1. CsKHCl (#99), [001] axis strained uniaxially by +2.4%: GW (G0W0 from PBE) calculated E_gap 5.2 eV
2. SiWO5 (Pm): HSE06@PBE calculated E_gap 4.4 eV
3. Sn₃SiO₈ (#65): PBE0@PBE calculated E_gap 3.6 eV
4. La2NiSiSe6 (P4/mmm), on the lattice of La2NiSiS6: HSEsol calculated E_gap 0.0 eV
5. B1 LiCl: PBE+D3 calculated E_gap 6.5 eV [experiment: band gap 9.4 eV]
6. Ge2Si (P3m1), +4.5% biaxial strain in the (0001) plane: PBE calculated E_gap 0.0 eV
7. Sc₂Ge₂Te₅ (#164): GW (G0W0 from PBE) calculated E_gap 1.0 eV
8. HfTiSe₄ (#141): PBE calculated E_gap 0.7 eV
9. Rb₃CuO₂ (#167): HSEsol calculated E_gap 2.9 eV
10. Sc₂GaAlN₄ (#8), -3% (001) biaxial strain: PW91 calculated E_gap 1.1 eV
11. TlF (Fm-3m): rVV10 calculated E_gap 1.9 eV
12. SiO2 (C2221), +1% uniaxial strain along [001]: PBEsol calculated E_gap 5.5 eV [experiment: unstrained SiO2 (amorphous, fused silica): band gap 9.0 eV (298 K)]
13. Nb₂AlCN₂ (#107): r2SCAN calculated E_gap 0.0 eV
14. hieratite (K₂SiF₆), [111] axis strained uniaxially by +1.5%: PBEsol calculated E_gap 7.4 eV [experiment: unstrained K2SiF6 (Fm-3m): optical gap 9.6 eV (powder, 7.3 K, exciton peak in synchrotron VUV luminescence excitation spectrum)]
15. BaAg2SnSe4 (I222), -3% uniaxial strain along [001]: PBE calculated E_gap 0.2 eV [experiment: unstrained BaAg2SnSe4 (I222): band gap 1.42 eV (298 K, diffuse reflectance)]
16. LaAuAl₃ (#107), at p = 3 GPa: PBEsol calculated E_gap 0.0 eV [experiment: LaAuAl3 (I4mm) at ambient pressure: band gap 0 eV (a metal, no gap)]
17. tetragonal BaTiO₃ (#99), [110] axis strained uniaxially by -1.2%: GW (G0W0 from PBE) calculated E_gap 3.3 eV [experiment: unstrained BaTiO3 (perovskite, P4mm): band gap 3.3 eV (approximate)]
18. ScInN₂ (#12): PBE calculated E_gap 1.4 eV
19. Cr₃Te₄ (#12), FM state: optB88-vdW calculated E_gap 0.0 eV
20. ScBiSb2Te6, sheet: HSE06 calculated E_gap 1.3 eV
21. Ta2TiVC4 (C2/m), -2.4% uniaxial strain along [010]: PBEsol calculated E_gap 0.0 eV
22. Nb₂MoN₃ (#187): HSE06 calculated E_gap 0.0 eV
23. ScF3 (Pm-3m): PBE calculated E_gap 6.1 eV
24. CaGa₄O₇ (#15): HSE06@PBE calculated E_gap 4.2 eV